PET-OMat-S+D3(BJ) (machine-learned potential) run on monoclinic PbBa4SeI2 in P2/m, -3% equibiaxial strain in (001) finished: strain energy = 7.175 meV atom⁻¹, ⟨σ_∥⟩ (tension positive) = -0.910 GPa
LDA run on cubic Co (cobalt metal) in Fm-3m, uniaxial [001] strain of -1% finished: volume = 10.0 Å³/atom [observed: unstrained Co (Fm-3m): volume = 11.13 Å³/atom (diffraction)]
GGA-PBEsol run on cubic PbAuAs in P213 finished: lowest zone-center optical phonon frequency (negative if imaginary) = 35.46 cm^-1
LDA run on RhSn2 in Fm-3m (remark: without LO-TO splitting) finished: ω_max(Γ) = 168 cm^-1